We ran r²SCAN+D3 on BiTaO4 (Pnna) (remark: of the electrons alone, at long wavelengths) and found that its refractive index is 2.32 and its Δn is 0.0701.
When Cs2CrO4 (Pnma) is calculated with RPBE, the formation enthalpy is -1.96 eV atom⁻¹. Measurements on it find a formation enthalpy of -341.57 kcal/mol (298 K).
We ran vdW-DF2 on Mg2Pb (Fm-3m) and found that its longitudinal sound velocity is 3.15 km/s, its S-wave velocity VS is 1.83 km/s and its θD is 195 K. When it is measured, the Debye temperature is 274 K.
We ran HSE06+D3 on wurtzite BeO (P63mc) and found that its volume is 6.7 Å³/atom. Experimentally, it has a volume of 6.90 Å³/atom (diffraction).
We ran B3LYP on K2Mg(CO3)2 (R-3m) and found that its compression modulus is 54 GPa. Experimentally, it has a bulk modulus of 57 GPa (single crystal, synchrotron single-crystal XRD in a diamond-anvil cell).
We ran BLYP on RbCoF3 (Pm-3m) (remark: the highest of several) and found that its LO phonon frequency at Γ is 397 cm-1.
When CdI2-type MnI2 is calculated with revPBE (remark: it relaxed far from the starting structure), the formation enthalpy is -0.50 eV atom⁻¹. As measured, it has a formation enthalpy of -59 kcal/mol, or -0.853 eV/atom (298 K).
We ran vdW-DF-cx on LiN3 (C2/m) and found that its rigidity modulus μ of the isotropic aggregate is 15.2 GPa, its orientation-averaged Young's modulus is 39.9 GPa, its isotropic Poisson's ratio is 0.311, its C11 is 66.7 GPa, its C12 is 17.0 GPa and its C13 is 15.4 GPa.
We ran RPBE on CrOCl (Pmmn) (remark: it relaxed far from the starting structure) and found that its volume is 19.9 Å³/atom.
When wurtzite-stannite Cu2CdSiS4 is calculated with r²SCAN0, the cell parameter a is 7.617 Å, the b-axis length is 6.472 Å and the c is 6.244 Å. Experiment gives it a = 7.609, b = 6.481, c = 6.249 Å (single crystal, 296 K, single-crystal XRD, on the paper's own axes).
When AgCd2GaS4 (Pmn21) (on the r2SCAN structure) is calculated with G0W0 and the Wannier-Mott model, for the lowest exciton, which may be dark or indirect (remark: with the binding by the Wannier–Mott model), the calculated optical gap is 2.36 eV. In the lab, it shows a band gap of 2.15 eV (300 K).
We ran r²SCANh on alpha-LiIO3 and found that its calculated smallest direct gap is 5.27 eV.